Simulation summary

ordered Mg0.5Zn0.5O (P3m1, No. 156) was studied in DFT-PBE, where its a-axis length equals 3.295 Å, its lattice parameter c equals 15.65 Å, its theoretical density equals 4.119 g cm⁻³, its ⟨dNN⟩ equals 1.995 Å, its shortest Zn nearest-neighbour distance equals 1.998 Å and its maximum distance from Zn to its first-shell neighbors equals 2.019 Å.
Within DFT-PBE, InScZnO4 (R3m, No. 160) is found to have an average electron effective mass of 0.27 m0.
Fe8Co5Ni3 (P2/m, No. 10) (biaxially strained by -1.6% in the (001) plane) was studied in DFT-PBEsol, where its electronic density of states near the Fermi level (within about 0.4 eV) equals 0.966 states/eV per atom, its degree of spin polarisation around EF equals -66.57 % and its largest local spin magnetic moment μ_spin equals 2.737 μB.
Within r2SCAN+rVV10, KLaHfTiO6 (F-43m) (remark: doubtful) is found to have an average electron effective mass of 0.67 m0.
Within MACE-MPA-0 (machine-learned potential), Fe4Ta2O9 (P-3c1) (-1.5% biaxial strain in the (0001) plane) is found to have an E_strained − E_unstrained of 3.847 meV atom⁻¹ and a mean biaxial stress (tension positive) of -3.477 GPa.
Sr2Nb2O7 (Cmc21) was studied in DFT-PBEsol, where its harmonic average of the effective mass of holes over crystal directions equals 1.851 m0.
Y2Se2HI (Pmm2, No. 25) (biaxially strained by -1.5% in the (010) plane) was studied in DFT (LDA), where its theoretical energy gap equals 0.0 eV.
Within PET-OMAD-S (machine-learned potential), In2GaAl4As7 (Imm2) is found to have a Voigt–Reuss–Hill shear modulus of 31.61 GPa, a modulus of elasticity (Hill average) of 81.04 GPa, a Poisson's ratio (Voigt–Reuss–Hill average) of 0.282, a Vickers hardness (empirical model) of 4.774 GPa, a longitudinal sound speed in the polycrystalline material of 4.779 km/s and a transverse wave speed cT in a polycrystalline solid of 2.635 km/s.
Within PET-MAD-S 1.6 (machine-learned potential), AgInCuSn (Pm) (at 4.5 GPa) is found to have an average volume per atom of 19 Å³ per atom.
Within DFT-PBE, Fe4CdB4Pb (Cmmm) (at 16 GPa) is found to have a theoretical energy gap of 0.0 eV.
GaAl5PAs5 (P3m1, No. 156) was studied in GFN1-xTB (tight binding), where its average volume per atom equals 17 Å³ per atom.
Ru2PtNi (Cmmm, No. 65) was studied in PET-OMat-S (machine-learned potential), where its E_form equals 0.2 eV/atom.
Within DFT-PBEsol, ordered Mg0.5Cd0.5ZnSiO4 (C2, No. 5) (biaxially strained by -0.5% in the (010) plane) is found to have an average volume per atom of 12 Å³ per atom.
A two-dimensional crystal of NbSeI2 was studied in AM05, where its E_vac − E_CBM equals 4.2 eV.
Ti3WGe3Si5 (P2, No. 3) was studied in r2SCAN+rVV10, where its theoretical energy gap equals 0.0 eV.
SnZrNb2S8 (P3m1, No. 156) was studied in r2SCAN+D3(BJ)-ATM, where its electronic density of states near the Fermi level (within about 0.4 eV) equals 0.345 states/eV per atom.
Measurements on SrCl2 (Fm-3m) find a volume of 28.30 Å³/atom (diffraction). Within DFT-PBE, cubic SrCl2 is found to have an average volume per atom of 29 Å³ per atom.
Within DFT-r2SCAN, Na3PaF8 (I4/mmm, No. 139) (ε = +2.4% along [001], all other strain components zero) (remark: doubtful) is found to have a harmonic average of the effective mass of holes over crystal directions of 3.009 m0.
AuCoSn2 (R3, No. 146) was studied in PET-OMat-S (machine-learned potential), where its E_form equals -0.1 eV/atom.
ordered W0.25Mo0.75S2 (P-6m2, No. 187) (biaxially strained by +2% in the (0001) plane) was studied in HSE06@PBE, where its theoretical energy gap equals 1.2 eV.
Zn4InGaO7 (P63/mmc) (+2.4% biaxial strain in the (0001) plane, other dimensions held) was studied in PET-OMat-S (machine-learned potential), where its E_strained − E_unstrained equals 13.33 meV atom⁻¹ and its mean biaxial stress (tension positive) equals 6.793 GPa.
LaTiSc2O6 (R32, No. 155) was studied in MACE-MPA-0 (machine-learned potential) (remark: without LO-TO splitting), where its top zone-centre optical mode equals 663 cm^-1.
MgGeSn2N4 (C2, No. 5) was studied in r2SCAN+rVV10, where its average volume per atom equals 14 Å³ per atom.
Within DFT-PBE, BaPSe3 (P2_1/c, No. 14) (remark: doubtful) is found to have an average electron effective mass of 1.02 m0.